{"compound": "trigonal CaO6PPd", "space_group": "P312, #149", "method": "r²SCAN+rVV10", "remark": "doubtful: the average over energy may be far from the value at the Fermi level itself, and can even change the other way", "near-Fermi-level density of states (DOS, window half-width ≈ 0.2 eV) [states/eV per atom]": 0.657}
{"compound": "monoclinic CaCoF5", "space_group": "C2/m, #12", "system": "-3% isotropic strain within the (001) plane", "method": "HSE06", "theoretical lowest direct band-gap energy E_dir [eV]": 4.487, "largest atomic spin magnetic moment [μB]": 3.295, "strain energy Es [meV per atom]": 21.31, "mean in-plane normal stress in the tension-positive convention [GPa]": -7.883}
{"compound": "rhombohedral ordered In0.6Al0.4As", "space_group": "R-3m, #166", "method": "PET-MAD-S 1.6 (machine-learned potential)", "second-order elastic constant C44 [GPa]": 37.98, "Poisson's ratio (Voigt–Reuss–Hill average)": 0.294, "longitudinal sound velocity vl (polycrystalline) [km/s]": 4.373, "speed of sound (shear waves, polycrystal) [km/s]": 2.361, "Debye temperature from elastic constants [K]": 284.3}
{"compound": "rhombohedral InSSc2", "space_group": "R-3m, #166", "method": "PBEsol", "lowest optical phonon frequency at Γ (imaginary shown as negative) [cm^-1]": 102.3}
{"compound": "monoclinic C4Ti2VZr", "space_group": "C2/m, #12", "system": "-2.4% isotropic strain within the (001) plane", "method": "LDA", "remark": "doubtful: the average over energy may be far from the value at the Fermi level itself, and can even change the other way", "near-Fermi-level density of states (DOS, window half-width ≈ 0.2 eV) [states/eV per atom]": 0.278}
{"compound": "orthorhombic AlGaPt2Rh", "space_group": "Cmmm, #65", "system": "+1.2% isotropic strain within the (100) plane", "method": "r2SCAN", "atomic volume [Å³/atom]": 14.8}
{"compound": "triclinic C10H12O8", "space_group": "P-1, #2", "system": "at p = 4.5 GPa", "method": "r²SCAN+D3(BJ)", "longest C bond length in the first coordination shell [Å]": 1.484, "volume change [%]": -16.44}
{"compound": "MnP-type AsMo", "space_group": "Pnma, #62", "method": "r2SCAN", "lattice parameter a [Å]": 6.042, "unit-cell edge length b [Å]": 3.383, "c lattice constant [Å]": 6.375, "density [g/cm^3]": 8.709, "mean distance to the closest neighbouring atom [Å]": 2.540}
{"compound": "triclinic C24H15F6O8SbS8", "space_group": "P-1, #2", "method": "r²SCAN+rVV10", "atomic volume [Å³/atom]": 11.4}
{"compound": "Cu4Sb6N12O", "space_group": "I-43m", "method": "LDA", "near-Fermi-level density of states (DOS, window half-width ≈ 0.4 eV) [states/eV per atom]": 0.700}
{"compound": "orthorhombic CdTe3Zn2", "space_group": "Cmc21, #36", "method": "PBEsol", "conduction-band effective mass [m₀]": 0.08}
{"compound": "CsHgInF6", "space_group": "P312", "method": "PET-MAD-S 1.6 (machine-learned potential)", "bulk modulus B [GPa]": 27}
{"compound": "tetragonal SnTaTi2", "space_group": "P42/mmc, #131", "method": "LDA", "near-Fermi-level density of states (DOS, window half-width ≈ 0.2 eV) [states/eV per atom]": 1.685}
{"compound": "Sr4Li3Sn", "space_group": "Pmm2", "method": "LDA", "remark": "doubtful: it includes the strain energy of another functional's geometry", "enthalpy of formation [eV atom⁻¹]": -0.22}
{"compound": "orthorhombic ordered ZnS0.25Se0.75", "space_group": "Pmm2, #25", "method": "HSE06", "conduction-band effective mass [m₀]": 0.15}
{"compound": "cubic AlFeHfRh", "space_group": "F-43m, #216", "method": "AM05", "theoretical electronic band gap [eV]": 0.00}
{"compound": "tetragonal Al2CrGe", "space_group": "I4/mmm, #139", "system": "+1.8% [100]/[001] shear strain", "method": "PBEsol", "near-Fermi-level density of states (DOS, window half-width ≈ 0.4 eV) [states/eV per atom]": 0.569, "largest atomic spin magnetic moment [μB]": 2.051, "strain energy Es [meV per atom]": 0.705, "shearing stress (τ) [GPa]": 0.889}
{"compound": "tetragonal Au2LaLi2", "space_group": "I4/mmm, #139", "method": "HISS+SOC", "near-Fermi-level density of states (DOS, window half-width ≈ 0.2 eV) [states/eV per atom]": 0.387}
{"compound": "tetragonal Cd2GeTe4", "space_group": "I-42m, #121", "method": "DD-r²SCANH", "theoretical electronic band gap [eV]": 1.89}
{"compound": "orthorhombic Co2MgO3", "space_group": "Cmmm, #65", "method": "PBEsol", "magnetization M [μB per atom]": 0.56}
{"compound": "Ag2CuIn2", "space_group": "C2/m", "method": "LDA", "near-Fermi-level density of states (DOS, window half-width ≈ 0.2 eV) [states/eV per atom]": 0.272}
{"compound": "monoclinic Cs2I6RbTl3", "space_group": "C2/m, #12", "system": "under biaxial strain of -3.6% in the (001) plane, other dimensions fixed", "method": "HSE06", "theoretical electronic band gap [eV]": 3.86}
{"compound": "cubic Hg3PbTe4", "space_group": "P-43m, #215", "method": "r²SCAN0", "atomic volume [Å³/atom]": 37.9}
{"compound": "tetragonal CdMg2S5Zn2", "space_group": "I-4m2, #119", "method": "B3PW91", "theoretical electronic band gap [eV]": 3.78}
{"compound": "monoclinic In2NbO8Sb", "space_group": "P2, #3", "method": "LDA", "atomic volume [Å³/atom]": 11.8}
{"compound": "C2H6Cl5TaTe", "space_group": "Cmc21", "method": "HSE06+D3(BJ)", "remark": "doubtful: the result may have an error that comes from the set-up or the analysis", "directionally averaged hole effective mass (harmonic mean) [m₀]": 1.997}
{"compound": "6R-Se2Ta", "system": "-1% isotropic strain within the (0001) plane", "method": "HSE06+D3(BJ)", "theoretical electronic band gap [eV]": 0.00, "experimental value": "unstrained Se2Ta (P63/mmc): band gap 0 eV (a metal, no gap)"}
{"compound": "tetragonal Fe6HfIr", "space_group": "P4/mmm, #123", "method": "PBEsol", "magnetization M [μB per atom]": 1.71}
{"compound": "hexagonal Ir6TiV", "space_group": "P-6m2, #187", "system": "at p = 5 GPa", "method": "MS1", "near-Fermi-level density of states (DOS, window half-width ≈ 0.2 eV) [states/eV per atom]": 0.582}
{"compound": "monoclinic F4SbTl", "space_group": "C2, #5", "method": "HSE06+BSE", "binding energy of the lowest zero-momentum exciton [eV]": 1.018, "photon energy of the first optically allowed exciton resonance [eV]": 4.124, "refractive index at 589 nm including excitonic effects": 1.990}
{"compound": "Cs3K2AuBi2", "space_group": "R-3m", "method": "DD-PBE0", "theoretical lowest direct band-gap energy E_dir [eV]": 1.253}
{"compound": "α-As", "method": "rVV10", "remark": "without LO-TO splitting", "highest Γ-point phonon frequency [cm^-1]": 244, "experimental value": "highest zone-centre phonon 256 cm⁻¹ (at room temperature, by Raman spectroscopy, on a single crystal)"}